DFT results

Zr6Cr3CuIr2 [Cmmm] by DFT (PBEsol) → density of states within about 0.4 eV of the Fermi level 0.860 states/eV per atom, spin polarisation near the Fermi level -26.28 %, shear modulus (Hill average) 57.63 GPa, Young's modulus (Hill average) 154.3 GPa, largest spin moment on one atom 0.905 μB, Poisson's ratio (Hill average) 0.339
Sc2SiGeSe6 [R3] by HSE06+D3(BJ) → volume 23.2 Å³/atom
Al4PAs2Sb [R3m] by HISS+SOC → electron effective mass 0.32 m_e
CdZn3O4 [P-4m2] by DFT (PBEsol) → formation energy -1.33 eV/atom
Sr2AsCl [R-3m] by vdW-DF2 → bulk modulus 29 GPa
AuCu2Sn [Amm2] by HSE06 hybrid DFT → volume 16.2 Å³/atom
YGaH6 [R-3m], (0001) in-plane biaxial strain of +2% by r2SCAN meta-GGA → lowest optical phonon at the zone centre (negative if imaginary) -568.9 cm⁻¹
ZnSe [Fm-3m] by WC → theoretical band gap 0.00 eV [experimental value: ZnSe (F-43m): band gap 2.8 eV (0 K)]
Mg4STe3 [Cm], (001) in-plane biaxial strain of -1% by DFT-LDA → volume 29.7 Å³/atom
SnSi7 [P-4m2], (001) in-plane biaxial strain of +1.2% by r2SCAN meta-GGA (remark: without LO-TO splitting) → highest zone-center phonon 485 cm-1
K2SrSnTe4 [I-42m], -0.75% strain applied along the [100] axis by r2SCAN meta-GGA → volume 37.0 Å³/atom
Cd2Mg2SSe3 [Amm2] by DFT (PBEsol) → hole mass (harmonic mean over directions) 0.365 m_e, shear modulus (Hill average) 15.63 GPa, Young's modulus (Hill average) 42.58 GPa, Poisson's ratio (Hill average) 0.362, longitudinal speed of sound in a polycrystal 4.103 km/s
KCdClBr2 [P21/m], in the RbCdClBr2 lattice by ωB97X → theoretical band gap 8.67 eV
Mg2CdZnTe4 [P-42m] by WC → theoretical band gap 1.39 eV
BiSbSe2Te [P21/m], at a pressure of 2 GPa by r2SCAN+D3(BJ) (remark: without LO-TO splitting) → highest zone-center phonon 192 cm-1 [experimental value: BiSbSe2Te (alloy, R-3m) at ambient pressure: highest zone-centre phonon 186.6 cm⁻¹ (5 K, Raman)]
MgCu2ZrTe4 [I-42m] by r2SCAN meta-GGA → hole mass (harmonic mean over directions) 1.001 m_e
Ti2RuRh [Fm-3m] by r2SCAN meta-GGA → density of states within about 0.2 eV of the Fermi level 0.889 states/eV per atom, mean Fermi velocity 3.371 10⁵ m/s, shear modulus (Hill average) 69.96 GPa, Young's modulus (Hill average) 189.5 GPa, elastic constant C11 292.5 GPa, elastic constant C12 179.5 GPa
Pb2CdI6 [P-31m], at a pressure of 1.5 GPa by HSE06+D3 → theoretical smallest direct gap 3.210 eV
In2AlGaSe4 [P1] by DFT (PBEsol) (remark: without LO-TO splitting) → highest zone-center phonon 371 cm-1
Ca2MgSe3 [Immm] by rev-vdW-DF2 → formation energy -1.81 eV/atom
RbKCsTiOF5 [Imm2] by optB86b-vdW (remark: doubtful: it includes the strain energy of another functional's geometry) → formation energy -3.10 eV/atom
BaSrLaRuO6 [R3], -1.5% strain applied along the [11-20] axis by HSE06 hybrid DFT (remark: not the ground state) → theoretical band gap 2.29 eV
lutetium monosilicide (LuSi) [Cmcm], in the ScSi lattice by DFT-LDA → density of states within about 0.2 eV of the Fermi level 0.446 states/eV per atom, mean Fermi velocity 4.997 10⁵ m/s
MgCdSTe [P3m1], +1% uniaxial strain along [0001], other dimensions held by HSE06 hybrid DFT → theoretical smallest direct gap 1.509 eV, energy relative to the unstrained cell 0.715 meV/atom, uniaxial stress, positive in tension 0.785 GPa
Si2CN4 [Aea2], [001], [100] shear strain component = +0.75% by r2SCAN meta-GGA → lowest optical phonon at the zone centre (negative if imaginary) 98.88 cm⁻¹, mean electronic relative permittivity 3.343, long-wavelength refractive index (mean over directions) 1.828
CaLaPd2As2 [P-3m1] by DFT-LDA → volume 20.7 Å³/atom
Ti2TaAl5 [Pmmm] by MACE-MPA-0 (machine-learned potential) → shear modulus (Hill average) 73.39 GPa, Young's modulus (Hill average) 186.4 GPa, Poisson's ratio (Hill average) 0.270, longitudinal speed of sound in a polycrystal 6.611 km/s, transverse speed of sound in a polycrystal 3.710 km/s, elastic Debye temperature 487.6 K
HfNi6Sn [P-6m2] by HSE12 → theoretical band gap 0.00 eV
Cu3Zn2Al [Cmmm] by r2SCAN+D3(BJ)-ATM+SOC → volume 12.4 Å³/atom
WPt2 [Immm] by rev-vdW-DF2 → lowest optical phonon at the zone centre (negative if imaginary) 109.1 cm⁻¹
Pb3Sn2SeTe4 [R-3m], (11-20) in-plane biaxial strain of +1.6% by LDA (VWN) → theoretical smallest direct gap 0.344 eV
lithium tetrathiophosphate (Li3PS4) [P-43m] by HSE06 hybrid DFT → theoretical smallest direct gap 2.735 eV